Volume: theory against experiment

BeI2 (Ibam). Calculations give 31.95 Å³/atom with HSE06+D3. In the lab it is 34.29 Å³/atom (diffraction).

C12H10O2 (P21/c). Calculations give 10.1 Å³/atom with HSE06+D3, 9.781 Å³/atom with rVV10, 9.68 Å³/atom with r2SCAN+rVV10, 9.869 Å³/atom with r2SCAN+D4 and 9.77 Å³/atom with r2SCAN+D3(BJ). Experiment gives 10.25 Å³/atom (150 K, diffraction).

Cu3Ga2(SeO3)6 (P21/c). Calculations give 13.15 Å³/atom with r2SCAN+U and 13.12 Å³/atom with DFT (r2SCAN). In the lab it is 13.08 Å³/atom (293 K, diffraction).

C18H12N4O4 (P-1). Calculations give 9.4 Å³/atom with r2SCAN+rVV10. Experiment gives 10.31 Å³/atom (298 K, diffraction).

Rb4Ge(P2Se6)2 (Pca21). Calculations give 33.2 Å³/atom with PBE0, 29.8 Å³/atom with r2SCAN+rVV10, 33.49 Å³/atom with DFT-PBE, 29.38 Å³/atom with vdW-DF-cx, 29.7 Å³/atom with DFT-PBEsol, 27.41 Å³/atom with DFT (LDA), 31.63 Å³/atom with DFT (r2SCAN) and 33.3 Å³/atom with hybrid DFT (HSE06). In the lab it is 30.18 Å³/atom (293 K, diffraction).

AgMn(IO3)4 (P-1). Calculations give 14.35 Å³/atom with r2SCAN+rVV10. In the lab it is 14.87 Å³/atom (293 K, diffraction).

CsHgAsSe3 (P21/c). Calculations give 31.91 Å³/atom with r2SCAN+rVV10. Measurements give 31.83 Å³/atom (296 K, diffraction).

Tl4HgI6 (P4/mnc). Calculations give 36.71 Å³/atom with r2SCAN+rVV10. In the lab it is 37.56 Å³/atom (diffraction).